Simulation summary

Within r2SCAN meta-GGA, Rb₂TlBO₃ [P2₁3, No. 198] is found to have a volume per atom of 20.2 Å^3/atom.
Ta₃S₄ [P3m1, No. 156] was studied in r2SCAN+rVV10, where its volume per atom equals 17.6 Å^3/atom.
ReIrAl3 [Cmcm] was studied in r2SCAN meta-GGA, where its volume per atom equals 13.9 Å^3/atom.
BaLaZnTaO₆ [P2₁, No. 4] was studied in HSE06 hybrid DFT, where its volume per atom equals 13.3 Å^3/atom.
GeSi₅ [Pbam, No. 55] was studied in r2SCAN+rVV10, where its volume per atom equals 20.9 Å^3/atom.
Within r2SCAN meta-GGA, TaPd₃ [Pmmn, No. 59] is found to have a volume per atom of 15.2 Å^3/atom. Experiment gives TaPd3 (I4/mmm) a volume of 15.01 Å³/atom (diffraction).
MgGaAlTe₂Se₂ [C2, No. 5] was studied in r2SCAN+rVV10, where its volume per atom equals 28.6 Å^3/atom.
LiLa₂S₃ [P3̄m1, No. 164] was studied in r2SCAN meta-GGA, where its volume per atom equals 23.9 Å^3/atom.
Within DFT (PBEsol), In3Al3SiS8 [P222] is found to have a volume per atom of 23.1 Å^3/atom.
Within r2SCAN meta-GGA, Cu7S4 [P63/mmc] (no spin) is found to have a volume per atom of 17.0 Å^3/atom. As measured, Cu7S4 (Pnma) has a volume of 15.48 Å³/atom (diffraction).
chromium diboride [P6₃/mmc, No. 194] was studied in r2SCAN meta-GGA, where its volume per atom equals 7.8 Å^3/atom. Experimentally, CrB2 (P6/mmm) has a volume of 7.82 Å³/atom (diffraction).
MgMo3Te4 [P-1] was studied in r2SCAN meta-GGA, where its volume per atom equals 25.3 Å^3/atom.
Sr3CrO5 [P4/ncc] was studied in r2SCAN meta-GGA, where its volume per atom equals 15.3 Å^3/atom.
nickel stannate [R3̄, No. 148] was studied in HSE06 hybrid DFT, where its volume per atom equals 11.1 Å^3/atom.
Cd₃ZnTe₄ [I4̄2m, No. 121] was studied in r2SCAN+rVV10, where its volume per atom equals 33.1 Å^3/atom.
Within r2SCAN meta-GGA, Nd₈SiO₄(AsO₄)₇ [I222, No. 23] is found to have a volume per atom of 14.2 Å^3/atom.